Calculated properties

At the DFT (PBEsol) level, Ga$_{12}$P$_{6}$BiSb$_{4}$As (Cm) shows a mass per unit volume of 5.195 g/cm3, a mean distance to the closest neighbouring atom of 2.424 Å, a lattice parameter a of 13.55 Å, a b lattice parameter of 12.20 Å, a lattice parameter c of 7.042 Å and a conventional unit cell angle β of 100.0 degrees.
According to HSE06@PBE, Zr$_{3}$Ge$_{3}$N$_{8}$ (Imm2) (-1% uniaxial strain parallel to [001]) has a calculated band gap of 1.7 eV.
At the HSEsol level, a sheet of HfSSe shows a calculated band gap of 1.3 eV.
At the DFT (PBEsol) level, HfTi2Si3 (Cmmm) shows a maximum first-shell bond length around titanium of 2.840 Å.
According to r2SCAN meta-GGA, Ta$_{2}$NbCN$_{2}$ (Pm) (+0.75% uniaxial strain parallel to [010]) has a D(E) averaged from about 0.2 eV below to about 0.2 eV above E$_{F}$ of 0.210 states/eV per atom, an energy relative to the unstrained structure of 1.240 meV atom⁻¹ and a uniaxial stress (+ tensile, − compressive) of 4.579 GPa.
According to PBEsol+SOC, ZrTaSi$_{4}$ (P2) has a D(E) averaged from about 0.4 eV below to about 0.4 eV above E$_{F}$ of 0.260 states/eV per atom.
At the DFT-LDA level, Sb$_{3}$As$_{5}$O$_{12}$ (P1) shows a cell volume per atom of 15 A^3/atom.
At the DFT (PBE) level, Ga4TeSe2S (Cm) shows a cell volume per atom of 25 A^3/atom.
At the PET-OMat-S (machine-learned potential) level, Nd$_{2}$NiSi$_{3}$ (P$\bar{6}$m2) shows an E$_{f}$ of -0.7 eV/atom.
Experiment gives unstrained SiC (P3m1) a volume of 10.35 Å³/atom (diffraction). According to PET-OMAD-S+D3(BJ) (machine-learned potential), 21R-carborundum ((11$\bar{2}$0) biaxial strain, ε = +1.5%) has a cell volume per atom of 10 A^3/atom.
Experiment gives SnO2 (P42/mnm) a band gap of 3.6 eV (300 K, optical). At the DFT (PBEsol) level, SnO2 (P3121) shows a calculated E$_{g}$^dir of 1.870 eV.
At the DFT (PBE) level, TiTaNb$_{5}$Ru$_{7}$ (Amm2) (-1% uniaxial strain parallel to [100]) shows a cell volume per atom of 16 A^3/atom.
According to DFT (PBE), ZrW2TiSi4 (Pm) (+1.5% biaxial strain in the (001) plane) has a calculated band gap of 0.0 eV.
At the DFT (PBEsol) level, ZnHgF3 (R-3c) (remark: without LO-TO splitting) shows a highest-frequency Γ mode without LO–TO splitting of 476 cm^-1.
Experiment gives MoB2 (phase not stated) a Young's modulus of 569 GPa. At the r2SCAN meta-GGA level, alpha-MoB2 (P6/mmm) shows a D(E) averaged from about 0.2 eV below to about 0.2 eV above E$_{F}$ of 0.477 states/eV per atom, a mean magnitude of the group velocity on the Fermi surface of 6.705 10⁵ m/s, a G$_{H}$ of 169.7 GPa, a VRH-averaged elastic modulus E of 431.3 GPa, an elastic stiffness constant C$_{11}$ of 623.3 GPa and an elastic stiffness constant C$_{12}$ of 131.5 GPa.
At the DFT-LDA level, BiSbTe$_{3}$ (C2) shows a cell volume per atom of 32 A^3/atom.
At the DFT (PBE) level, RhPtPb4 (Cmme) (+1% uniaxial strain along [100]) shows a maximum first-shell bond length around platinum of 3.049 Å and a mean transverse normal strain of -0.343 %.
At the DFT-LDA level, PtCu (P4/mmm) shows an E$_{f}$ of -0.1 eV/atom.
At the PET-OMAD-S (machine-learned potential) level, Hf$_{2}$ZrNbN$_{4}$ (Cmmm) (-3% uniaxial strain parallel to [001]) shows an energy relative to the unstrained structure of 9.804 meV atom⁻¹ and a uniaxial stress (+ tensile, − compressive) of -9.555 GPa.
According to DFT (PBEsol), pyrochlore Lu$_{2}$Mn$_{2}$O$_{7}$ has an average electron effective mass of 0.68 m₀.
According to MACE-MPA-0 (machine-learned potential), Ta$_{2}$AsP (P$\bar{6}$m2) has an elastic stiffness constant C$_{44}$ of 149.5 GPa, a Poisson's ratio ν$_{H}$ in the Hill approximation of 0.257, an aggregate compressional wave velocity V$_{P}$ of 5.353 km s⁻¹, a polycrystalline transverse sound velocity of 3.063 km s⁻¹ and an elastic Debye temperature θ$_{D}$ of 399.6 K.
According to DFT (PBEsol), SiGa (I$\bar{4}$m2) has an E$_{f}$ of 0.2 eV/atom.
At the HSE03 level, a sheet of MoSe2 shows an electron affinity (EA) of 3.9 eV.
At the DFT (PBEsol) level, NaLiO2 (P63/mmc) shows an E$_{f}$ of -1.1 eV/atom.
Experiment gives GeTe (R3m) a bulk modulus of 36.7 GPa (resonant ultrasound spectroscopy at room temperature). At the DFT (PBEsol) level, rock-salt germanium(II) telluride shows a K$_{0}$ of 56 GPa.
At the r2SCAN meta-GGA level, In$_{3}$Ga$_{2}$AlP$_{6}$ (Cm) shows a calculated band gap of 1.4 eV.
In experiments on Nb3Sn (Pm-3n) at ambient pressure, the volume is 18.49 Å³/atom (diffraction). At the PET-MAD-S 1.6 (machine-learned potential) level, A15 Nb3Sn (Pm-3n) (at 9 GPa) shows a cell volume per atom of 18 A^3/atom.
According to DFT (PBEsol), Zr$_{3}$Si$_{3}$N$_{8}$ (R$\bar{3}$m) has an average electron effective mass of 0.50 m₀.
At the DFT (PBE) level, KLaPt$_{2}$Sb$_{2}$ (Pmm2) ((001) biaxial strain, ε = -0.5%) shows a cell volume per atom of 27 A^3/atom.
At the PBE0@PBE level, YSeH (P$\bar{6}$m2) ((0001) biaxial strain, ε = +1%) shows a calculated band gap of 2.8 eV.
At the r2SCAN meta-GGA level, ZrMo$_{3}$N$_{4}$ (P$\bar{3}$m1) shows a D(E) averaged from about 0.4 eV below to about 0.4 eV above E$_{F}$ of 0.387 states/eV per atom.
According to rVV10, Al$_{2}$NP (P$\bar{6}$m2) has a lattice parameter a of 3.657 Å, a lattice parameter c of 6.087 Å, a mass per unit volume of 2.330 g/cm3 and a mean distance to the closest neighbouring atom of 2.111 Å.